[BLYP] Sc2FeZn4Ge2 (space group I4/mmm), spins ferromagnetic: DOS within ~0.4 eV of EF = 0.456 states/eV per atom, spin polarization ratio near the Fermi energy = -25.43 %, largest local magnetic moment (spin contribution) = 2.131 μB
[DFT-r2SCAN] Ti2NbCu12 (space group I4/m): DOS within ~0.4 eV of EF = 0.544 states/eV per atom
[DFT-PBEsol] ordered Hf0.5Ti0.5Pd3 (space group P4/mmm) (remark: doubtful: the average over energy may be far from the value at the Fermi level itself, and can even change the other way): DOS within ~0.4 eV of EF = 0.662 states/eV per atom
[DFT-PBEsol] Ru2Ir9Co (space group P4/mmm), at 1.5 GPa: DOS within ~0.4 eV of EF = 0.985 states/eV per atom, spin polarization ratio near the Fermi energy = -0.59 %, largest local magnetic moment (spin contribution) = 0.561 μB
[DFT-HSE06] In4B2P5Sb (space group P3m1), in the Ga4B2P5Sb lattice (remark: doubtful): DOS within ~0.4 eV of EF = 0.080 states/eV per atom
[DFT (LDA)] rhenium ditelluride (ReTe2) (space group Pa-3): DOS within ~0.4 eV of EF = 1.087 states/eV per atom
[r²SCAN+D3(BJ)] ordered Hf0.5Ti0.5SnSeTe3 (space group P1): DOS within ~0.4 eV of EF = 0.361 states/eV per atom
[DFT-PBEsol] Ba5Ga5Sn (space group P-6m2), -1.2% biaxial strain in the (0001) plane: DOS within ~0.4 eV of EF = 0.461 states/eV per atom, energy relative to the unstrained structure = 1.523 meV/atom, average of the two in-plane principal stresses (tension taken as positive) = -0.619 GPa
[DFT-HSE06] Ir2RhCu21 (space group P2/m): DOS within ~0.4 eV of EF = 0.334 states/eV per atom
[GFN1-xTB (tight binding)] MoNbS4 (space group Amm2) (remark: doubtful: it relaxed to a cell whose proportions differ from the given one's by over 8%): DOS within ~0.4 eV of EF = 0.471 states/eV per atom
[DFT-PBEsol] NbWFe2Co8 (space group P-4m2), biaxially strained by +2.25% in the (100) plane, cell otherwise fixed: DOS within ~0.4 eV of EF = 1.340 states/eV per atom, spin polarization ratio near the Fermi energy = -51.16 %, largest local magnetic moment (spin contribution) = 2.691 μB, average of the two in-plane principal stresses (tension taken as positive) = 11.04 GPa
[DFT-HSE06] URh2Si2 (space group I4/mmm), +3.6% isotropic strain within the (110) plane: DOS within ~0.4 eV of EF = 0.300 states/eV per atom, largest local magnetic moment (spin contribution) = 2.238 μB [lab value: unstrained URh2Si2 (I4/mmm): ordered moment = 1.96 μB (powder, for U, 4.2 K, neutron diffraction)]
[DFT-PBEsol] Hf3Pt5 (space group Pbam) (remark: doubtful: the average over energy may be far from the value at the Fermi level itself, and can even change the other way): DOS within ~0.4 eV of EF = 0.482 states/eV per atom
[DFT-r2SCAN] MnNi2 (space group C2/m), +1.5% [010] uniaxial strain: DOS within ~0.4 eV of EF = 1.003 states/eV per atom, largest local magnetic moment (spin contribution) = 3.645 μB
[DFT-PBEsol] Ca3Ni8Ga (space group R3m), pressurized to 5 GPa: DOS within ~0.4 eV of EF = 0.759 states/eV per atom
[AM05] NbMo2SiC4 (space group P3m1), P3m1 order with 30% unlike pairs: DOS within ~0.4 eV of EF = 0.538 states/eV per atom